DFT results

At the PET-OMat-S (machine-learned potential) level, CoAu3AgCd3 (P4mm) shows a volume of 18.1 Å³/atom. At the PBE level, SiGeO$_4$ (#113) shows a volume of 8.9 Å³/atom. At the PBE level, La$_3$Tl (#221) shows a volume of 32.8 Å³/atom. Experiment gives it a volume of 33.75 Å³/atom (diffraction). At the PBEsol level, Na$_9$Ga$_4$ (#63) shows a volume of 25.8 Å³/atom. According to LDA, Pb$_2$HgSe$_3$ (#164) has a volume of 25.4 Å³/atom. At the rev-vdW-DF2 level, MgSnZn$_2$O$_4$ (#8) shows a volume of 12.5 Å³/atom. According to PET-OMAD-S (machine-learned potential), Ag$_3$Cu$_3$Sn$_2$ (#25) ((001) plane strained biaxially by -0.75%) has a volume of 16.0 Å³/atom. According to PBE, Mn4O3S3 (R32) (-1.5% biaxial strain in the (0001) plane) has a volume of 12.9 Å³/atom. According to rev-vdW-DF2, SnHfS$_4$ (#164) has a volume of 22.7 Å³/atom. At the PBE level, Pd (at 1.5 GPa) shows a volume of 15.3 Å³/atom. In the lab, Pd (Fm-3m) at ambient pressure shows a volume of 14.71 Å³/atom (diffraction). According to PBE, PdNi$_6$Cu$_2$Sn$_3$ (#164) (at 1.5 GPa) has a volume of 13.6 Å³/atom. According to PBEsol, ZrTi2Si2Ge (Cmmm) has a volume of 15.7 Å³/atom. At the Tersoff (force field) level, orthorhombic tridymite (SiO2) (C2221) (+1% biaxial strain in the (001) plane) shows a volume of 15.9 Å³/atom. Measurements on unstrained SiO2 (C2221) find a volume of 15.08 Å³/atom (diffraction). According to PET-OMat-S (machine-learned potential), TaNbO$_5$ (#11) (+2.4% uniaxial strain parallel to [010]) has a volume of 14.6 Å³/atom. At the r²SCAN level, Cd$_3$ZnTe$_2$Se$_2$ (#38) (-2.4% uniaxial strain parallel to [001]) shows a volume of 30.2 Å³/atom. According to GFN1-xTB (tight binding), Si$_2$CGe (#115) (-1% uniaxial strain parallel to [110]) has a volume of 16.2 Å³/atom. At the PBE+D3(BJ) level, ZnNS$_3$ (#12) shows a volume of 16.7 Å³/atom. At the CHGNet 0.3.0 (machine-learned potential) level, BiAlO3 (P4mm) shows a volume of 12.4 Å³/atom. According to EAM (force field), W3Ag (P2/m) has a volume of 16.6 Å³/atom. According to PET-OMAD-S (machine-learned potential), YAl$_2$Ge$_2$ (#164) has a volume of 20.3 Å³/atom. When YAl2Ge2 (P-3m1) is measured, the volume is 20.52 Å³/atom (diffraction). According to PET-OMat-S (machine-learned potential), Cs4PdNiAs4 (C2/m) has a volume of 34.6 Å³/atom. At the PBE+D3 level, SnGe (#160) ((0001) plane strained biaxially by +1.6%) shows a volume of 31.1 Å³/atom. At the PBEsol level, HfZr$_3$Si$_4$ (#59) shows a volume of 17.5 Å³/atom. At the PBE level, TiMoN$_2$ (#123) shows a volume of 9.9 Å³/atom. According to PBEsol, SnGe$_7$C$_4$ (#8) has a volume of 16.0 Å³/atom. According to PET-MAD-S 1.6 (machine-learned potential), TaVC2 (R-3m) has a volume of 10.0 Å³/atom. At the GFN1-xTB (tight binding) level, W$_7$Ru (#115) shows a volume of 17.3 Å³/atom. According to PBEsol, CaCoNiAs$_2$ (#119) ((110) plane strained biaxially by -1%) has a volume of 15.8 Å³/atom. At the rev-vdW-DF2 level, α-MoTe$_2$ (-1% uniaxial strain parallel to [11$\bar{2}$0]) shows a volume of 25.2 Å³/atom. When unstrained MoTe2 (P63/mmc) is measured, the volume is 24.96 Å³/atom (diffraction). At the PBE level, PtCoOSe (#160) ((10$\bar{1}$0) plane strained biaxially by -1.2%) shows a volume of 14.1 Å³/atom. According to PET-OMat-S (machine-learned potential), La2Au2GeIn (P3m1) (+1% uniaxial strain along [1-100]) has a volume of 25.4 Å³/atom. At the GFN1-xTB (tight binding) level, In$_2$Ga$_2$N$_3$As (#6) (-0.75% uniaxial strain parallel to [100]) shows a volume of 16.9 Å³/atom.